Task: estimate the B3LYP result for cubic KMnF3.
Answer: compression modulus 64 GPa
Measurements on it find a bulk modulus of 64 GPa (cubic perovskite, 298 K, Murnaghan equation of state fit, X-ray diffraction under pressure).

Task: estimate the optB86b-vdW result for B2 RuAl (space group Pm-3m, no. 221).
Answer: compression modulus 213 GPa
Experimentally, it has a bulk modulus of 208 GPa (polycrystal, experimental column of Table 8).

Q: What does revTPSS give for chalcopyrite ZnSiP2 (space group I-42d, no. 122)?
A: The compression modulus is 89 GPa.
When ZnSiP2 (I-42d) is measured, the bulk modulus is 97.5 GPa (powder).

Q: What does DFT-HSE06 give for dhcp La?
A: The compression modulus is 25 GPa.
Experiment gives it a bulk modulus of 26.6 GPa (298 K).

Q: What does vdW-DF2, Reuss's bound, as under hydrostatic pressure give for rhombohedral CuCrO2 (space group R-3m, no. 166)?
A: The compression modulus is 129 GPa.
Measurements on CuCrO2 (R-3m) find a bulk modulus of 156 GPa (delafossite, rhombohedral, powder, high-pressure XRD).

Q: What does DFT-PBEsol give for hcp Mg (space group P63/mmc)?
A: The compression modulus is 38 GPa.
Experimentally, it has a bulk modulus of 34.6 GPa (single crystal, from single-crystal elastic constants).

Task: estimate the r²SCAN0 result for spinel Co3O4.
Answer: compression modulus 219 GPa
In the lab, it shows a bulk modulus of 190 GPa.

Task: estimate the PET-OMat, Reuss's bound at 300 K, on a structure that the potential relaxed and DFT didn't result for chalcopyrite CuGaS2.
Answer: compression modulus 76 GPa
Experimentally, CuGaS2 (I-42d) has a bulk modulus of 96 GPa (gallite, isothermal, static compression).